Simulation summary

* Zn4SSe2Te [Pmm2]: r2SCAN min. optical phonon freq. at Γ (imag. as negative) 53.58 cm^-1, Tr(κL)/3 at 300 K 11.58 W/mK, average κL at 300 K (isotopically pure) 12.03 W/mK
* molybdenum (Mo) [#229], +1.5% uniaxial strain parallel to [001]: PET-MAD-S 1.6 (machine-learned potential) energy relative to the unstrained structure 2.688 meV atom⁻¹, uniaxial stress σ (positive in tension) 3.665 GPa
* ordered Al0.5In0.5P0.25As0.75 [#12], (001) in-plane biaxial strain of +2.4%: SOGGA V/N 20.0 Å³/atom
* Mg3Al2O6 [R3m]: PBEsol direction-averaged hole mass mh (harmonic mean) 3.004 m_e, G_Hill 54.28 GPa, VRH Young's modulus 146.2 GPa, second-order elastic constant C11 237.3 GPa, second-order elastic constant C12 147.6 GPa
* Ba5Bi2OTe [#123]: r2SCAN V/N 39.6 Å³/atom
* ordered RbAl0.25Ga0.75Si0.5Ge0.5 [#44], +1.6% uniaxial strain parallel to [001]: HSE06 calculated E_gap 0.60 eV
* TeSe2 [C2/m]: rVV10 (remark: without LO-TO splitting) highest Γ-point phonon frequency 176 cm^-1
* MoInO4 [I41md]: PET-OMat-S (machine-learned potential) bulk modulus 175 GPa
* RbNaZn2P2 [P-3m1]: HSE06 a-axis length 4.075 Å, c-axis lattice parameter 9.709 Å, mass per unit volume 3.582 g/cm3, ⟨dNN⟩ 2.690 Å
* Sn2Cd3SeTe4 [#166]: rVV10 V/N 29.9 Å³/atom
* tetragonal cuprous mercuric iodide: r2SCAN V/N 33.4 Å³/atom [measured: volume 32.45 Å³/atom (diffraction)]
* TaRhCu4 [#216]: PET-OMat-S (machine-learned potential) (remark: without LO-TO splitting) highest Γ-point phonon frequency 383 cm^-1
* BaMgSnSe4 [#125], in the BaMgTiSe4 lattice: PBEsol min. optical phonon freq. at Γ (imag. as negative) 31.50 cm^-1, ⟨ε∞⟩ 5.883, n∞ (orientational average) 2.425, birefringence (ne − no) 0.099
* ReGa [#198]: r²SCAN+SOC mean density of states in a window of roughly ±0.2 eV centred on EF 0.751 states/eV per atom
* Hf2CuB2 [#65]: LDA calculated E_gap 0.00 eV
* Na5Sn2 [#166]: PBEsol mean density of states in a window of roughly ±0.2 eV centred on EF 0.258 states/eV per atom
* ZrRhNiCu [#47], +1.5% uniaxial strain parallel to [001]: PET-OMAD-S (machine-learned potential) min. optical phonon freq. at Γ (imag. as negative) 144.9 cm^-1
* zircon-type yttrium vanadate: r2SCAN Tr(κL)/3 at 300 K 9.336 W/mK, lattice thermal conductivity perpendicular to the c axis at 300 K 8.212 W/mK, κph ∥ c at 300 K 11.58 W/mK, average κL at 300 K (isotopically pure) 9.347 W/mK [measured: thermal conductivity 9.5 W/(m K) (single crystal, along c, undoped, approximate literature average), thermal conductivity 8.9 W/(m K) (in the basal plane, 295 K, quasi-one-dimensional flash method)]
* NaLaVO4 [#129], -1.5% uniaxial strain parallel to [001]: HSE12 (remark: not the ground state) net magnetization 0.14 μB/atom
* ordered Mg0.25Hg0.5Zn0.25Te [#115], in the CdHg2ZnTe4 lattice: HSE06 min. optical phonon freq. at Γ (imag. as negative) 25.41 cm^-1
* CuHg2GaS4 [#82]: PBEsol G_Hill 24.26 GPa, VRH Young's modulus 65.43 GPa, second-order elastic constant C11 92.89 GPa, second-order elastic constant C12 63.65 GPa, second-order elastic constant C13 62.10 GPa, second-order elastic constant C33 87.32 GPa
* Ti6Ge2Si [#189]: WC (remark: doubtful: it includes the strain energy of another functional's geometry) E_f -0.70 eV per atom
* La2GaSi3 [#25]: r2SCAN calculated E_gap 0.00 eV
* PbCuAgGeS3Se [P1]: HSE06 calculated E_gap 2.21 eV